crystal & symmetry & case & functional & remark & result & experiment \\
\hline
tetragonal Ti$_{2}$ZrPb$_{3}$O$_{9}$ & P4mm, No. 99 & - & GGA-PBEsol & - & average volume per atom 13.1 Å³ per atom & - \\
monoclinic TiWZr$_{2}$Si$_{4}$ & Pm, No. 6 & -1.6% [100] uniaxial strain & r²SCAN & - & cell length a 5.036 Å; lattice parameter b 3.757 Å; c 6.690 Å; ρ 6.912 g/cm^3; average nearest-neighbor distance 2.516 Å; shortest Si nearest-neighbour distance 2.395 Å & - \\
Sc3InB & Pm-3m & on the lattice of Sc3InN & PET-OMat-S (machine-learned potential) & - & bulk modulus 120 GPa & - \\
NbP & P-6m2 & - & r²SCAN & - & second-order elastic constant C$_{33}$ 408.5 GPa; second-order elastic constant C$_{44}$ 184.1 GPa & - \\
trigonal Sn$_{2}$PdPt & P-3m1, No. 164 & - & GGA-PBE & - & ρ 10.74 g/cm^3; average nearest-neighbor distance 2.767 Å; cell length a 4.164 Å; c 5.547 Å; ⟨d$_{NN}$⟩ (Pd site, 8-fold coordination) 2.783 Å & - \\
monoclinic SnCuAgSe$_{3}$ & Cm, No. 8 & -0.75% [100] uniaxial strain & MACE-MPA-0 (machine-learned potential) & - & strain-induced change in total energy 0.229 meV per atom; uniaxial stress (+ tensile, − compressive) -0.374 GPa & - \\
trigonal Zn$_{2}$CdO$_{3}$ & P3m1, No. 156 & - & MACE-MPA-0 (machine-learned potential) & - & bulk modulus 110 GPa & - \\
MgCuO2 & P-6m2 & - & GGA-PBE & - & ΔH$_{f}$ -1.59 eV per atom & - \\
cubic aluminum trifluoride & Pm-3m, No. 221 & - & DFT-LDA & doubtful & hole effective mass m$_{h}$* harmonically averaged over directions 2.149 m0 & - \\
LaAg3Si2 & P6/mmm & - & GGA-PBE & - & second-order elastic constant C$_{33}$ 149.2 GPa; second-order elastic constant C$_{44}$ 33.52 GPa & - \\
rock salt zirconium(III) nitride & - & (001) in-plane biaxial strain of +2.4% & PET-OMAD-S (machine-learned potential) & without LO-TO splitting & highest optical phonon frequency at Γ 509 cm-1 & - \\
trigonal tellurium & - & - & CHGNet 0.3.0 (machine-learned potential) & doubtful: it relaxed to a cell whose proportions differ from the given one's by over 8%; without LO-TO splitting & highest optical phonon frequency at Γ 141 cm-1 & highest zone-centre phonon 142 cm⁻¹ (Raman) \\